DFT results

hexagonal hafnium copper nitride (Hf2CuN) (#194) by r2SCAN => volumetric mass density 12.12 g/cc, E_compound − E_competing phases 181 meV/atom, cohesive energy E_c 6.26 eV/atom, DOS at E_F 0.44 per eV per atom
trigonal hafnium titanium indium carbide (Hf3TiIn2C2) (#156) by r2SCAN => volumetric mass density 10.23 g/cc, E_compound − E_competing phases 16 meV/atom, cohesive energy E_c 6.27 eV/atom, DOS at E_F 0.25 per eV per atom
triclinic CsHg intermetallic (#2) by r2SCAN+rVV10 => volumetric mass density 6.07 g/cc, E_compound − E_competing phases -23 meV/atom, cohesive energy E_c 1.00 eV/atom, DOS at E_F 0.76 per eV per atom; vs expt.: density 5.91 g/cm³ (KHg type, triclinic)
rhombohedral silver mercury selenide (AgHg4Se5) (#160) by r2SCAN => volumetric mass density 7.55 g/cc, E_compound − E_competing phases 46 meV/atom, cohesive energy E_c 1.92 eV/atom, DOS at E_F 0.33 per eV per atom
KMnF4 (P21/c) by r2SCAN => volumetric mass density 3.29 g/cc, E_compound − E_competing phases 14 meV/atom, cohesive energy E_c 4.25 eV/atom
hexagonal BaPt3In2 intermetallic (#191) by r2SCAN => volumetric mass density 12.14 g/cc, E_compound − E_competing phases 6 meV/atom, cohesive energy E_c 4.73 eV/atom, DOS at E_F 0.28 per eV per atom
tetragonal HfZn8Si7Sb16 (#82) by HSEsol => volumetric mass density 5.41 g/cc, E_compound − E_competing phases 118 meV/atom
rhombohedral osmium telluride (Os3Te8) (#148) by r2SCAN => volumetric mass density 9.60 g/cc, E_compound − E_competing phases 89 meV/atom, cohesive energy E_c 3.90 eV/atom, DOS at E_F 0.53 per eV per atom
tetragonal calcium zinc oxide (Ca4ZnO5) (#79) by r2SCAN+rVV10 => volumetric mass density 3.94 g/cc, E_compound − E_competing phases 58 meV/atom, cohesive energy E_c 5.38 eV/atom
cubic Sc2O3 (Ia-3) by r2SCAN+rVV10 => volumetric mass density 3.88 g/cc, E_compound − E_competing phases -886 meV/atom, cohesive energy E_c 7.31 eV/atom; vs expt.: density 3.91 g/cm³ (cubic, single crystal), cohesive energy 7.03 eV per atom (with the zero-point motion left in, extrapolated to 0 K, from enthalpies of formation and atomisation)
Ca2ZnO3 (Cmc21) by r2SCAN => volumetric mass density 3.65 g/cc, E_compound − E_competing phases 99 meV/atom, cohesive energy E_c 4.94 eV/atom
tetragonal ruthenium silicide (Ru3Si) (#123) by r2SCAN => volumetric mass density 10.59 g/cc, E_compound − E_competing phases 76 meV/atom, cohesive energy E_c 6.14 eV/atom, DOS at E_F 0.61 per eV per atom
tetragonal LaZn3Ga intermetallic (#107) by r2SCAN => volumetric mass density 6.93 g/cc, E_compound − E_competing phases -9 meV/atom, cohesive energy E_c 2.73 eV/atom, DOS at E_F 0.37 per eV per atom
tetragonal magnesium titanium nitride (MgTi4N5) (#87) by r2SCAN => volumetric mass density 5.00 g/cc, E_compound − E_competing phases -2 meV/atom, cohesive energy E_c 6.25 eV/atom, DOS at E_F 0.26 per eV per atom
monoclinic magnesium zinc telluride (Mg2ZnTe3) (#9) by r2SCAN+rVV10 => volumetric mass density 4.35 g/cc, E_compound − E_competing phases 14 meV/atom, cohesive energy E_c 2.99 eV/atom
tetragonal Zn2GeSiP4 (#82) by r2SCAN => volumetric mass density 3.80 g/cc, E_compound − E_competing phases 0 meV/atom, cohesive energy E_c 3.48 eV/atom
Ti4GeSi3 (P21/m) by PBEsol => volumetric mass density 4.89 g/cc, E_compound − E_competing phases 12 meV/atom, DOS at E_F 0.25 per eV per atom
ScHf4TaGe4 (P4/m) by r2SCAN => volumetric mass density 11.08 g/cc, E_compound − E_competing phases 39 meV/atom, cohesive energy E_c 6.01 eV/atom, DOS at E_F 0.58 per eV per atom
tetragonal strontium calcium magnesium oxide (Sr4Ca11MgO16) (#139) by r2SCAN0 => volumetric mass density 3.88 g/cc, E_compound − E_competing phases 81 meV/atom
rhombohedral Dy2SbSe (#166) by r2SCAN+rVV10 => volumetric mass density 8.34 g/cc, E_compound − E_competing phases 6 meV/atom, DOS at E_F 0.36 per eV per atom
tetragonal lanthanum palladium aluminum germanide (La2PdAl4Ge2) (#139) by r2SCAN => volumetric mass density 5.59 g/cc, E_compound − E_competing phases 36 meV/atom, cohesive energy E_c 4.52 eV/atom, DOS at E_F 0.46 per eV per atom
orthorhombic Ag3Zn intermetallic (#64) by r2SCAN => volumetric mass density 9.81 g/cc, E_compound − E_competing phases 14 meV/atom, cohesive energy E_c 2.53 eV/atom, DOS at E_F 0.20 per eV per atom
cubic Ti15SiN16 (#229) by r2SCAN => volumetric mass density 5.37 g/cc, E_compound − E_competing phases 71 meV/atom, cohesive energy E_c 6.56 eV/atom, DOS at E_F 0.35 per eV per atom
fcc Tb, spin-paired calculation by r2SCAN => volumetric mass density 8.27 g/cc, DOS at E_F 1.256 per eV per atom; vs expt.: Tb (hcp, P63/mmc): density 8.229 g/cm³ (298 K)